[HSE06+BSE] orthorhombic ZnGeN2 in Pna21, +0.75% biaxial strain in the (001) plane: n(589 nm) with excitonic effects = 2.461 [experimental value: ZnGeN2 (Pna21): refractive index = 2.34 (film, at 632.8 nm, in the basal plane, TM guided mode, assumed to be n_y)]
[HSE06+BSE] SrZrO3 in P21/m: n(589 nm) with excitonic effects = 1.901
[HSE06+BSE] gahnite (zinc aluminate), uniaxial strain ε = -0.75% along [111]: n(589 nm) with excitonic effects = 1.832 [experimental value: unstrained ZnAl2O4 (Fd-3m): refractive index = 1.775 (powder, at 589 nm, grain immersion in white light)]
[HSE06+BSE] BeS (beryllium sulfide) in #136, uniaxial strain ε = -0.5% along [001]: n(589 nm) with excitonic effects = 2.385
[HSE06+BSE] AgCdKS2 in #13: n(589 nm) with excitonic effects = 2.485
[G0W0+BSE] Mg2SiO4 (magnesium orthosilicate) in #164, (0001) in-plane biaxial strain of +1%: n(589 nm) with excitonic effects = 1.667 [experimental value: unstrained Mg2SiO4 (olivine): refractive index = 1.651 (at 589 nm, mean index)]
[HSE06+BSE] BeO2Zn in #122, +1.5% (100) biaxial strain, out-of-plane dimension fixed: n(589 nm) with excitonic effects = 1.972
[HSE06+BSE] FHOZn in #62, +1.5% shear, axes [100] and [010]: n(589 nm) with excitonic effects = 1.723
[HSE06+BSE] CaCl2I2Rb2 in #139, (001) in-plane biaxial strain of +1%: n(589 nm) with excitonic effects = 1.917
[HSE06+BSE] ordered Sn0.25Si0.75O2 in #47: n(589 nm) with excitonic effects = 1.895
[G0W0+BSE] MgS in R3m: n(589 nm) with excitonic effects = 2.069 [experimental value: MgS (Fm-3m): refractive index = 2.271 (at 589 nm, 298 K)]
[HSE06+BSE] MgTe (magnesium telluride) in #166, uniaxial strain ε = -1% along [11-20]: n(589 nm) with excitonic effects = 2.633
[HSE06+BSE] BaO6SbScSr in #8: n(589 nm) with excitonic effects = 2.100
[HSE06+BSE] NaGaO2 (sodium gallate) in #122, (100) in-plane biaxial strain of -2%: n(589 nm) with excitonic effects = 1.863
[HSE06+BSE] HfLa2O7Zr in #8, at a pressure of 15 GPa: n(589 nm) with excitonic effects = 2.291
[HSE06+BSE] NaLuO2 in P63/mmc, at 6 GPa: n(589 nm) with excitonic effects = 1.998
[HSE06+BSE] Al6N5P in #157, (0001) in-plane biaxial strain of -2.4%: n(589 nm) with excitonic effects = 2.420
[G0W0+BSE] ClISr in #129: n(589 nm) with excitonic effects = 2.018
[HSE06+BSE] Al3AsP2 in #156, uniaxial strain ε = +1.5% along [1-100]: n(589 nm) with excitonic effects = 3.224
[G0W0+BSE] CaIn2O4 in Cmcm, on the lattice of CaSc2O4: n(589 nm) with excitonic effects = 2.072
[HSE06+BSE] ordered K2.5Rb0.5TeF in #139: n(589 nm) with excitonic effects = 2.283
[HSE06+BSE] CaGeHfO5 in #15, +3% (001) biaxial strain, out-of-plane dimension fixed: n(589 nm) with excitonic effects = 1.976
[G0W0+BSE] CsAlTe2 in I4/mcm: n(589 nm) with excitonic effects = 2.468
[HSE06+BSE] LiBaOH in P4/nmm: n(589 nm) with excitonic effects = 2.185